DFT results

With MACE-MPA-0 (machine-learned potential), we obtain for FeNi₂B₃ (#12) a volume of 7.9 Å³/atom.
Calculations on SiGe₁₁ (#156) with PET-MAD-S 1.6 (machine-learned potential) yield a volume of 22.7 Å³/atom.
With PET-MAD-S 1.6 (machine-learned potential), we obtain for columbite-type SnO₂ a volume of 11.9 Å³/atom. Experimentally, SnO2 (P42/mnm) has a volume of 11.92 Å³/atom (diffraction).
Calculations on fcc Ca (under 4 GPa pressure) with MEAM (force field) yield a volume of 37.3 Å³/atom. Experiment gives Ca (Fm-3m) at ambient pressure a volume of 43.34 Å³/atom (diffraction).
With DFT-PBEsol, we obtain for PbSn₂ (#3) a volume of 28.4 Å³/atom.
With DFT-PBE, we obtain for Cd₂Hg₂SeTe₃ (#160) (+0.75% (0001) biaxial strain) a volume of 35.3 Å³/atom.
Calculations on ZnS (P63mc) (started as P63mc (form 1)) with MACE-MPA-0+D3(BJ) (machine-learned potential) yield a volume of 19.5 Å³/atom. As measured, ZnS (10-layer polytype, P63mc) has a volume of 19.76 Å³/atom (diffraction).
Calculations on La₃InSi (#221) with PET-OMat-S (machine-learned potential) yield a volume of 37.2 Å³/atom.
With DFT-r2SCAN, we obtain for Ta2Nb4O15 (Cm) a volume of 12.9 Å³/atom.
Calculations on InGaAl₆N₈ (#12) with MACE-MPA-0 (machine-learned potential) yield a volume of 9.3 Å³/atom.
With DFT-PBEsol, we obtain for Ta₂O₅ (#65) (-1% (010) biaxial strain) a volume of 13.6 Å³/atom. In the lab, unstrained Ta2O5 (Pmmm) shows a volume of 12.73 Å³/atom (diffraction).
With PET-OMAD-S (machine-learned potential), we obtain for CsSr₄ (#166) a volume of 57.5 Å³/atom.
With DFT-PBE, we obtain for wurtzite AlAs a volume of 23.5 Å³/atom. Experiment gives AlAs (F-43m) a volume of 22.67 Å³/atom (diffraction).
Calculations on hexagonal WC with DFT-r2SCAN yield a volume of 10.4 Å³/atom. In experiments on WC (P-6m2), the volume is 10.32 Å³/atom (diffraction).
With MACE-MPA-0 (machine-learned potential), we obtain for Mg₂PbSi (#194) a volume of 25.7 Å³/atom.
With SCAN, we obtain for PbSi₃Ge₄ (#156) a volume of 23.4 Å³/atom.